compound	symmetry	theory	V/N [Å³/atom]	experimental value
barium rhodium carbide Ba2RhC2	P-3m1	r2SCAN meta-GGA	23.6	-
molybdenum nitride MoN	P6_3/mmc	r2SCAN meta-GGA	10.0	MoN (P63mc): volume = 10.01 Å³/atom (diffraction)
Mg2Cd5In5	C2/m	r2SCAN meta-GGA	23.1	-
intermetallic PrPd2Au4	I4/mmm	r2SCAN meta-GGA	19.0	-
intermetallic Zr4RuPd	P4/mmm	r2SCAN meta-GGA	19.5	-
silver magnesium gallium telluride AgMgGaTe3	C222_1	HSE06 hybrid DFT	31.8	-
wurtzite-derived orthorhombic ZnSnN2	Pna2_1	r2SCAN+rVV10	13.4	-
Ti10Ge3As3	P-62m	r2SCAN meta-GGA	15.9	-
Tl8S3Cl2	C2/m	r2SCAN+rVV10	30.6	-
intermetallic Cs3Ag7	Cmmm	r2SCAN meta-GGA	30.3	-
ullmannite-type IrSbSe	P213	r2SCAN+rVV10	19.9	-
ErFe4Ge2	Pnnm	r2SCAN meta-GGA	14.8	-
Ge2TeS	P21/m	r2SCAN meta-GGA	25.2	-
lithium indium germanide Li3InGe	R3m	r2SCAN+rVV10	17.0	-
Cu2CdSnSe3S	Cm	r2SCAN meta-GGA	23.6	-
niobium copper silicide Nb2CuSi2	C2/m	r2SCAN+rVV10	14.4	-
Ba2Sn2Bi	Cmmm	r2SCAN+rVV10	36.2	-
scandium hafnium antimonide ScHfSb	P4/nmm	r2SCAN+rVV10	22.6	-
nickel vanadium oxide NiVO4	C2/c	HSE06 hybrid DFT	11.2	-
Hf2NbIn	Cmcm	r2SCAN meta-GGA	20.6	-
magnesium indium fluoride MgIn2F8	C2/m	r2SCAN+rVV10	12.1	-
barium vanadium nitride Ba4VN4	P-1	r2SCAN+rVV10	22.1	-
intermetallic Y5Ru2	C2/c	r2SCAN meta-GGA	26.1	-
Na2CdTeS	P3m1	r2SCAN meta-GGA	26.4	-
Cu6GeWS8	F-43m	r2SCAN meta-GGA	18.9	Cu6GeWS8 (P63mc): volume = 18.98 Å³/atom (diffraction)
copper platinum selenide CuPt2Se4	Fd-3m	r2SCAN+rVV10	20.3	-
BaSbO2Br	Cmcm	r2SCAN+rVV10	21.8	-
terbium nickel silicide Tb2NiSi2	C2/m	r2SCAN meta-GGA	19.0	-
BaTeS3	Pnma	r2SCAN+rVV10	28.2	-
silver zinc gallium sulfide AgZn2GaS4	I-42m	HSE06 hybrid DFT	20.8	-
monoclinic FePO4	-	r2SCAN+U	13.9	volume = 13.69 Å³/atom (295 K, diffraction)
wurtzite MgTe	-	r2SCAN meta-GGA	33.8	volume = 32.42 Å³/atom (diffraction)